Calculated properties

hybrid DFT (HSE06) run on PbTiTeO6 (Pna21) finished: theoretical band gap = 3.0 eV
DFT (r2SCAN) run on LiSiBO4 (I-4) finished: net spin moment = 0.0 Bohr magnetons per atom
Boltzmann equation in PET-MAD, on a structure that the potential relaxed and DFT didn't run on CdRbSb (Pbca, No. 61), temperature: 300 finished: relative weight of the Wigner coherence term in κ_lat at room temperature (BTE with an ML interatomic potential) = 18.00 %, MLIP-BTE ratio of four-phonon to total scattering for heat-conducting modes at room temperature = 12.0 %, phonon mean free path at 50% cumulative lattice thermal conductivity at room temperature (BTE, machine-learning potential) = 14.0 nm, lattice thermal conductivity κa at room temperature (Boltzmann transport, ML potential) = 0.35 W m-1 K-1, MLIP-based phonon thermal conductivity in the b direction at room temperature from Boltzmann transport theory = 0.63 W m-1 K-1, lattice thermal conductivity κL in the c direction at room temperature from the phonon BTE with a machine learning interatomic potential = 0.83 W m-1 K-1
phonons alone in PBEsol, at 300 K run on Pd6Zn7 (Immm, No. 71) finished: electronic mean free path ℓ at room temperature = 23.6 nm
hybrid DFT (HSE06) run on AsLiO5Pt (P-1, No. 2) finished: theoretical direct band gap = 3.78 eV
DFT (r2SCAN) run on Mn3Co3Ge2Si (P-62m), (10-10) surface finished: work function Φ = 4.2 eV
DFT (r2SCAN) run on CoReTb (Imma, No. 74) (remark: 4f moments left out) finished: net magnetic moment per magnetic atom with unconstrained spin directions = 0.00 μ_B, magnetisation with non-collinear order allowed = 0.00 T
PBEsol, from the optical spectrum run on Al4FeMnN6 (R3m, No. 160), wavelength: 555, thickness: 200 finished: ωp,intra = 2.56 eV
r2SCAN+rVV10 run on Al4InN5 (P2_1, No. 4) finished: enthalpy of formation = -1.4 eV/atom
r2SCAN+U, of the electrons alone, at long wavelengths run on O5V2 (P2_1/c, No. 14) finished: birefringence = 0.397, optical index n = 2.274; vs observed: O5V2 (Pmmn): refractive index = 2.42
DFT (r2SCAN) run on BN (F-43m) finished: theoretical direct band gap = 9.58 eV; vs observed: BN (hexagonal (layered), P63/mmc): smallest direct gap = 6.42 eV (film, 300 K, photocurrent excitation spectroscopy)
DFT (r2SCAN) run on RbGeF3 (Pna21), (100) surface finished: E_surf = 0.2 J/m^2
derived from AMSET without the carriers' screening of phonons (r2SCAN's bands fitted to HSE06's, with spin-orbit coupling), and from the phonons' Boltzmann equation (r2SCAN+rVV10) run on TlIn3S3 (Pnnm), temperature: 300 finished: figure of merit zT at 600 K and optimal hole doping, with κl scaled from its 300 K value = 0.34
r2SCAN+U run on Nd3Ni2TaO9 (P21/c) (remark: 4f moments left out) finished: energy by which FM order is favored over the best competing order = -43 meV per magnetic atom
r2SCANh run on Si3Se (Cmcm) finished: enthalpy of formation = -0.2 eV/atom
r2SCAN's bands fitted to HSE06's (with spin-orbit coupling) run on Cu3TaTe4 (P-43m), temperature: 300, bands: hse06, carriers: electrons, doping: 19 finished: HSE06 band gap of the underlying bands, including spin–orbit coupling = 1.58 eV
Meep, on r2SCAN with the gap of HSE06 run on La3Nb3O14Sr2 (C2, No. 5) finished: polarization extinction ratio (PER) of the wire grid at 193 nm = 51.4 dB
r2SCAN's bands fitted to HSE06's (with spin-orbit coupling) run on Te2TlY (R-3m, No. 166), temperature: 600, bands: hse06, carriers: holes, doping: 19 finished: HSE06 band gap of the underlying bands, including spin–orbit coupling = 0.88 eV
r2SCAN+U, at 0 K, by one route run on tetragonal perovskite TiSnO3 (P4mm) finished: spontaneous polarisation = 148.0 μC/cm2
hybrid DFT (HSE06) run on Cs4Se7Si4Te3 (Cc, No. 9) finished: theoretical direct band gap = 2.97 eV
r2SCANh run on Lu2O12W3 (Ia-3d, No. 230) finished: atomic volume = 18 Å3/atom
DFT (r2SCAN) run on C4Sc3 (I4/m, No. 87) finished: enthalpy of formation = -0.5 eV/atom
r2SCAN+rVV10 run on WC-type SZr(11-20) (P-6m2, No. 187) finished: E_surf = 2.1 J/m^2
DFT (r2SCAN) run on As6Mg4Pt6Rh (Im-3m, No. 229) finished: atomic volume = 17 Å3/atom